| Formula | Space group | System | Functional | Remark | Result | measured |
|---|---|---|---|---|---|---|
| Ga2 Mn2 Se5 | - | freestanding sheet, two layers, parallel, Se over Ga | rVV10 | - | work function 4.24 eV | - |
| Hf2Ti2Te3Se3 | Pm | 1 + 1 superlattice | HSE12 | - | calculated band gap 0.00 eV | - |
| orthorhombic Pt1 Si1 Ti1 | Pnma | - | HSE06 | - | calculated band gap 0.00 eV | - |
| tetragonal Bi1 Co1 Ga2 La1 | P4/mmm | - | vdW-DF | - | elastic constant C33 82.50 GPa; elastic constant C44 14.48 GPa; Poisson's ratio (Hill average) 0.319; longitudinal speed of sound in a polycrystal 3.344 km/s; transverse speed of sound in a polycrystal 1.725 km/s; elastic Debye temperature 196.6 K | - |
| tetragonal Ni1 Pd1 Pt1 Ta1 | P4/mmm | 2 + 2 superlattice | SevenNet-0 (machine-learned potential) | - | shear modulus (Hill average) 48.71 GPa; Young's modulus (Hill average) 135.6 GPa; Poisson's ratio (Hill average) 0.392 | - |
| tetragonal LaVO4 | I41/amd | - | r2SCAN | - | lattice constant a 7.462 Å; lattice constant c 6.549 Å; density 4.623 g/cm³; mean distance to the nearest neighbour 1.841 Å; mean distance from La to its 8 nearest neighbours 2.511 Å | a = 7.457, c = 6.548 Å (powder) |
| monoclinic Ag1 Al2 La1 Pd1 Pt1 | P2/m | 1 + 1 superlattice | SevenNet-l3i5 (machine-learned potential) | - | bulk modulus 100 GPa | - |
| Ca4Mg3Cd | Im-3m | - | optB88-vdW | - | density of states within about 0.4 eV of the Fermi level 0.825 states/eV per atom | - |
| tetragonal In1 Ru1 Sn1 | P4/nbm | 2 + 2 superlattice | PBEsol | - | density of states within about 0.4 eV of the Fermi level 0.579 states/eV per atom | - |
| CoNiPt2 | Pmmm | 1 + 1 superlattice | PET-OMat-S (machine-learned potential) | - | volume 13.4 Å³ per atom | - |
| rhombohedral S1 Se1 Ta1 | R3m | 1 + 1 superlattice | r2SCAN | - | density of states within about 0.4 eV of the Fermi level 0.625 states/eV per atom | - |
| Mg4PdPtCu6 | R-3m | 2 + 2 superlattice | MACE-MPA-0 (machine-learned potential) | - | energy of formation -0.32 eV per atom | - |
| tetragonal Co3 Ga1 Sc2 Zr2 | P4mm | 2 + 2 superlattice | r2SCAN | doubtful: it includes the strain energy of another functional's geometry | energy of formation -0.41 eV per atom | - |
| tetragonal B1 Cu1 S1 Se1 | P-4 | 2 + 2 superlattice | HSE06 | - | onset of strong absorption (10 per μm) 3.920 eV; reflectance at 589 nm 21.77 %; refractive index at 589 nm 2.749; extinction coefficient at 589 nm 0.000; refractive index at 193 nm 2.384; extinction coefficient at 193 nm 1.813 | - |
| trigonal Ba1 Ca1 Ge2 Hg2 | P-3m1 | 1 + 1 superlattice | r2SCAN-L | - | density of states within about 0.4 eV of the Fermi level 0.199 states/eV per atom | - |
| trigonal Mo1 Se2 Te2 Ti1 | P3m1 | - | rSCAN | doubtful: it includes the strain energy of another functional's geometry | energy of formation -0.72 eV per atom | - |
| CrRh3Zn2 | P4/mmm | - | MACE-MPA-0 (machine-learned potential) | - | bulk modulus 168 GPa | - |
| tetragonal Fe1 Ru1 Ta4 V2 | P4/mmm | 1 + 1 superlattice | WC | - | volume 15.0 Å³ per atom | - |
| tetragonal Ag1 As2 Cu1 O2 Th2 | P-4m2 | - | OFR2 | - | density of states within about 0.4 eV of the Fermi level 0.038 states/eV per atom | - |
| orthorhombic Al1 Fe6 Ga1 | Pmmn | 2 + 2 superlattice | TASK | - | density of states within about 0.4 eV of the Fermi level 0.672 states/eV per atom; spin polarisation near the Fermi level -57.01 %; largest spin moment on one atom 2.664 μB | - |
| orthorhombic Al4 Cu1 Ir1 | Pmmn | 2 + 2 superlattice | BEEF-vdW | - | energy of formation -0.41 eV per atom | - |
| CsCl-type rhodium aluminide | - | - | r2SCAN | - | density 8.170 g/cm³; mean distance to the nearest neighbour 2.579 Å; lattice constant a 2.978 Å; mean distance from Al to its 8 nearest neighbours 2.579 Å | density 8.1 g/cm³ (X-ray), a = 2.981 Å (B2) |
| AgAl2S3Br | Cm | - | r2SCAN | - | volume 23.7 Å³ per atom | - |
| monoclinic O4 Sn1 Ti1 | P2/c | 1 + 1 superlattice | r2SCAN | doubtful: two programs disagree under PBEsol | refractive index at 589 nm 2.404 | - |